Ga₃PAsSb (#44), at the lattice parameters of Al₃PAsSb
functional: r2SCAN
nearest-neighbor distance averaged over all atoms: 2.472 angstrom
mean bond length between the Ga site and its 4 nearest neighbours: 2.502 angstrom

InAu₂Ba (#166)
functional: optB88-vdW
average volume per atom: 27.7 A^3/atom

InSnSb (P3m1), +0.75% uniaxial strain along [0001]
functional: HSEsol+SOC
density of electronic states g(E) within roughly 0.2 eV on either side of the Fermi level: 0.299 states/eV per atom
average Fermi velocity: 10.50 10⁵ m/s
E_strained − E_unstrained: 0.161 meV atom⁻¹
uniaxial stress (+ tensile, − compressive): 0.283 GPa

LuFrSe₂ (#194)
functional: PBEsol
isotropic shear modulus μ (Hill approximation): 24.06 GPa
Young's modulus (Voigt–Reuss–Hill average): 60.13 GPa
C11: 67.98 GPa
C12: 23.40 GPa
C13: 23.71 GPa

LiAg2BiCl6 (R3)
functional: r2SCAN
a: 6.831 angstrom
c lattice constant: 18.16 angstrom
density ρ: 4.373 g/cm³
nearest-neighbor distance averaged over all atoms: 2.616 angstrom

LaNi4Cu (F-43m)
functional: HISS
density of electronic states g(E) within roughly 0.2 eV on either side of the Fermi level: 0.468 states/eV per atom

AlGa₂In₂P₅ (#119)
functional: PET-OMAD-S (machine-learned potential)
C44: 46.26 GPa
ν_H: 0.289
empirical-model Hv: 5.412 GPa
longitudinal wave velocity of the polycrystalline aggregate: 5.415 km/s
speed of sound (shear waves, polycrystal): 2.948 km/s
Debye temperature Θ_D from the average sound velocity: 348.5 K

S (#136)
functional: r2SCAN+D3(BJ)
remark: doubtful
average volume per atom: 22.6 A^3/atom
lab value: S (Fddd): volume 25.52 Å³/atom (diffraction)